r²SCAN predicts that the (10-10) surface of Ru3Ir in P63/mmc has a surface energy of 3.21 J/m².
HSE predicts that LaSc3Te6 in No. 11 has a calculated least direct gap of 0.53 eV, a density of 5.73 g/cm³ and an energy above competing phases of 34 meV/atom.
r²SCAN predicts that the (031) facet of ScIrCu in No. 74 has a work function of 3.77 eV.
r²SCAN predicts that Ca2Pt7AlP3 in No. 119 has a net magnetic moment of 0.00 μB per atom.
r2SCANh predicts that PbY16Zn7S32 in No. 215 has a density of 3.83 g/cm³ and an energy above competing phases of 59 meV/atom.
r²SCAN predicts that the (100) facet of NaZnAs in No. 129 has an adsorption energy of whole H2 in r2SCAN of -0.07 eV.
r2SCAN+rVV10 gives Sc8TiN6 in No. 148 a bulk modulus of 136 GPa.
r2SCAN+U gives sarcopside-type Ni3(PO4)2 in P21/c a volume of 10.7 Å³ per atom. Experiment gives Ni3(PO4)2 (P21/c) a volume of 10.65 Å³/atom (diffraction).
r²SCAN gives BaSrLaBiO6 in No. 2 a calculated least direct gap of 2.74 eV.
r2SCAN+rVV10 predicts that TiPt8 in No. 139 has an elongation of the equilibrium shape of 1.08, a flatness of the equilibrium shape of 1, a share of the equilibrium shape on its main form of face of 47 %, a mean surface energy of the equilibrium shape of 2.36 J/m², a formation energy of a 5 nm particle of -0.208 eV per atom and a sphericity of the equilibrium shape of 0.95.
a hydrogen-like model (on r2SCAN+rVV10's band mass) predicts that H_i in ordered Hg0.2Cd0.8S in No. 160 (remark: a hydrogen-like estimate) has a defect's deepest level by DD-RSH-CAM, from the nearer band edge of 0.01 eV and an interstitial hydrogen's donor level below the conduction-band bottom, by DD-RSH-CAM of 0.01 eV.
r²SCAN gives Mg4Sb2O9 in No. 2 a net magnetic moment of 0.00 μB per atom.